First-principles data

* PtCo2CuRuAl5 (space group Cm): DFT (PBEsol) DOS near EF (about ±0.2 eV) 0.596 states/eV per atom
* Ta4Ni (space group Fmmm): SOGGA DOS near EF (about ±0.2 eV) 1.110 states/eV per atom
* Fe2AlB2 MAB phase, biaxially strained by +2.4% in the (001) plane, cell otherwise fixed: DFT (r2SCAN) DOS near EF (about ±0.2 eV) 0.166 states/eV per atom, electron spin polarization in an energy window around EF 40.45 %, max. atomic spin moment ms 1.604 μ_B; vs experimental value: unstrained Fe2AlB2 (orthorhombic Fe2AlB2 type, Cmmm): ordered moment 1.4 μB (for Fe, neutron powder diffraction)
* mercury indium antimonide HgInSb (space group C2/m): WC DOS near EF (about ±0.2 eV) 0.359 states/eV per atom
* Mo3C2 (space group P4/mbm): DFT (r2SCAN) DOS near EF (about ±0.2 eV) 0.621 states/eV per atom
* PtS2F2 (space group C2/m), at 1.5 GPa: rev-vdW-DF2 DOS near EF (about ±0.2 eV) 0.452 states/eV per atom
* Zr6InBi intermetallic (space group Pm-3): DFT (PBEsol) DOS near EF (about ±0.2 eV) 1.368 states/eV per atom, Voigt–Reuss–Hill shear modulus 37.36 GPa, isotropic Young's modulus in the Voigt–Reuss–Hill (VRH) scheme 100.3 GPa, elastic stiffness c11 192.1 GPa, elastic stiffness c12 63.38 GPa, elastic stiffness c44 25.54 GPa
* Nb2AlC MAX phase: WC DOS near EF (about ±0.2 eV) 0.400 states/eV per atom
* Hf3Ga2 (space group P4/mbm), +3% biaxial strain in the (001) plane, other dimensions held: DFT (r2SCAN) DOS near EF (about ±0.2 eV) 1.019 states/eV per atom, strain energy 28.98 meV/atom, half-trace of the in-plane stress tensor (compression negative) 7.420 GPa
* Rh2In2Sn intermetallic (space group P-3m1): DFT (PBEsol) DOS near EF (about ±0.2 eV) 0.434 states/eV per atom, Voigt–Reuss–Hill shear modulus 54.69 GPa, isotropic Young's modulus in the Voigt–Reuss–Hill (VRH) scheme 144.8 GPa, elastic stiffness c11 208.1 GPa, elastic stiffness c12 104.9 GPa, elastic stiffness c13 96.14 GPa
* ordered Ta0.5Nb0.5VS3 (space group R3): v2-sregTM DOS near EF (about ±0.2 eV) 0.531 states/eV per atom
* CaCu3PdZn2 intermetallic (space group Fmm2), (001) in-plane biaxial strain of +1.6%: DFT (r2SCAN) DOS near EF (about ±0.2 eV) 0.348 states/eV per atom, strain energy 3.848 meV/atom, half-trace of the in-plane stress tensor (compression negative) 2.491 GPa
* TaW2S4Se2 (space group P3m1): r²SCAN-L DOS near EF (about ±0.2 eV) 0.292 states/eV per atom
* tantalum selenide Ta2Se3 (space group P21/m), (001) in-plane biaxial strain of -1.5%: optB86b-vdW DOS near EF (about ±0.2 eV) 0.422 states/eV per atom
* Ag2Cd3Sn intermetallic (space group C2/m), in the Ag2In3Sn lattice: optB88-vdW DOS near EF (about ±0.2 eV) 0.361 states/eV per atom
* FeNi5 intermetallic (space group Cmmm), in the FePd5 lattice: DFT (PBEsol) DOS near EF (about ±0.2 eV) 1.275 states/eV per atom, electron spin polarization in an energy window around EF -68.94 %, max. atomic spin moment ms 3.101 μ_B, MAE (positive for easy axis) -0.011 meV/atom, uniaxial magnetocrystalline anisotropy constant Ku (positive for easy axis) -0.120 MJ/m³, orbital part of the moment on the most strongly magnetic element 0.073 μ_B